Computed values

Compound, Space group, System, Functional, Remark, Result, experiment
tetragonal MgLaCu2Al intermetallic, I-4m2, "Ba replacing La, 1 out of 5", r²SCAN+rVV10, -, DOS near E_F (about ±0.4 eV) 0.691 states/eV per atom, -
trigonal VMo3Ga2C2 (vanadium molybdenum gallium carbide), P3m1, -, PET-MAD-S 1.6 (machine-learned potential), -, B_0 171 GPa, -
orthorhombic Ni3AsS, Pmc21, "(110) face, 9.5 Å thick", r²SCAN, -, surface energy γ 0.97 J m⁻², -
trigonal Ba3Se2Po, P-3m1, "(10-10) face, 12.3 Å thick", r²SCAN, -, surface energy γ 0.81 J m⁻², -
rhombohedral ordered Zr0.25Ti0.75Te2, R-3m, -, rVV10, -, B_0 29 GPa, -
orthorhombic CuInTe2 (copper indium telluride), Pmn21, "(100) face, 4.4 Å thick", HSE, -, computed VBM–CBM gap 1.48 eV, bulk CuInTe2 (I-42d): band gap = 0.95 eV
trigonal CsTiO6I, P312, -, HSE, -, V/N 17.5 A^3/atom, -
rhombohedral Ga4AlAs3Sb2, R3m, -, GGA-PBEsol, without LO-TO splitting, ω_max(Γ) 360 cm-1, -